Computed values

With PBEsol, we obtain for CaPdGa2Ge (I4mm, No. 107) an enthalpy of formation of -0.6 eV per atom. Calculations on TaMn2Ga (P4/mmm, No. 123) with PET-OMat-S (machine-learned potential) yield an enthalpy of formation of -0.2 eV per atom. With MACE-MPA-0 (machine-learned potential), we obtain for Ni2Se3 (P2_1/m, No. 11) an enthalpy of formation of -0.3 eV per atom. Calculations on Hf2Zr4FeSn2 (Amm2, No. 38) with rVV10 (remark: doubtful: it includes the strain energy of another functional's geometry) yield an enthalpy of formation of -0.3 eV per atom. Calculations on Hg2Sn2S3Te (P4mm) with HSE06 (remark: doubtful: it includes the strain energy of another functional's geometry) yield an enthalpy of formation of -0.2 eV per atom. With PBEsol+SOC, we obtain for NbAu4 (I4/mmm, No. 139) an enthalpy of formation of -0.1 eV per atom. With r²SCAN, we obtain for Zr3NbIn2C2 (P3m1, No. 156) an enthalpy of formation of -0.8 eV per atom. Calculations on BiSbO4 (Cmmm, No. 65) with PBEsol yield an enthalpy of formation of -1.4 eV per atom. Calculations on V2Cu3 (I4/mmm, No. 139) with r²SCAN yield an enthalpy of formation of 0.1 eV per atom. Calculations on Ba3As2Bi (P-62m) with PBEsol yield an enthalpy of formation of -1.0 eV per atom. Calculations on ZrTi2Pd5 (I4/mmm, No. 139) with PET-OMAD-S (machine-learned potential) yield an enthalpy of formation of -0.6 eV per atom. With SCAN, we obtain for SrZrSO6 (P312) (remark: doubtful: it includes the strain energy of another functional's geometry) an enthalpy of formation of -2.4 eV per atom. Calculations on Li6PO5F (F-43m, No. 216) with r²SCAN yield an enthalpy of formation of -2.5 eV per atom. Calculations on Sn3TeS3Se2 (P3m1, No. 156) with optB88-vdW (remark: doubtful: it includes the strain energy of another functional's geometry) yield an enthalpy of formation of -0.4 eV per atom. Calculations on Nb3VSe8 (P-6m2, No. 187) with rVV10 yield an enthalpy of formation of -0.8 eV per atom. Calculations on ScCu2Al3 (P6/mmm, No. 191) with PBEsol yield an enthalpy of formation of -0.3 eV per atom. With r2SCAN+rVV10, we obtain for Hf2VS2Se4 (P-3m1, No. 164) an enthalpy of formation of -1.4 eV per atom. With r²SCAN, we obtain for Ba2SnTiO6 (P4/mmm, No. 123) (started as P4/mmm) an enthalpy of formation of -3.0 eV per atom. Calculations on InBSb2 (P3m1, No. 156) with RPA@r2SCAN yield an enthalpy of formation of 0.3 eV per atom. With PBEsol, we obtain for PtAu3Cu2Al10 (Amm2) an enthalpy of formation of -0.2 eV per atom. Calculations on Ga2Al4As3Bi3 (P3m1, No. 156) with r²SCAN yield an enthalpy of formation of -0.2 eV per atom. With MACE-MPA-0 (machine-learned potential), we obtain for Ba2LaAcO4I2 (Amm2) an enthalpy of formation of -2.9 eV per atom. With BEEF-vdW, we obtain for Ge4SnSe2Te3 (R3m) (remark: doubtful: it includes the strain energy of another functional's geometry) an enthalpy of formation of -0.2 eV per atom. Calculations on C2Cl4N3As (Cmcm, No. 63) with optB88-vdW (remark: doubtful: it includes the strain energy of another functional's geometry) yield an enthalpy of formation of -0.1 eV per atom. With optPBE-vdW, we obtain for V5Ir4Pd (P4/mmm, No. 123) an enthalpy of formation of -0.5 eV per atom. With rev-vdW-DF2, we obtain for MoSe2 (R-3m, No. 166) an enthalpy of formation of -0.5 eV per atom. When MoSe2 (P63/mmc) is measured, the formation enthalpy is -234.2 kJ/mol, or -0.8091 eV/atom (powder, 298.15 K, fluorine-combustion calorimetry). Calculations on RbIBr2 (R-3m, No. 166) with SCAN (remark: doubtful: it includes the strain energy of another functional's geometry) yield an enthalpy of formation of -1.2 eV per atom. With MACE-MPA-0 (machine-learned potential), we obtain for Pd3CuSn2Sb6 (R-3, No. 148) an enthalpy of formation of -0.2 eV per atom. Calculations on AgCo7 (P-6m2, No. 187) with r²SCAN yield an enthalpy of formation of 0.2 eV per atom. With r²SCAN, we obtain for Lu6ZnIn2 (P-62m, No. 189) an enthalpy of formation of -0.3 eV per atom. With LDA, we obtain for Sb2Te3 (R-3c) (remark: doubtful: it includes the strain energy of another functional's geometry) an enthalpy of formation of 0.0 eV per atom. When Sb2Te3 (trigonal, R-3m) is measured, the formation enthalpy is -57 kJ/mol, or -0.118 eV/atom. Calculations on Na2TlPS4 (I-42m, No. 121) with r²SCAN yield an enthalpy of formation of -0.9 eV per atom.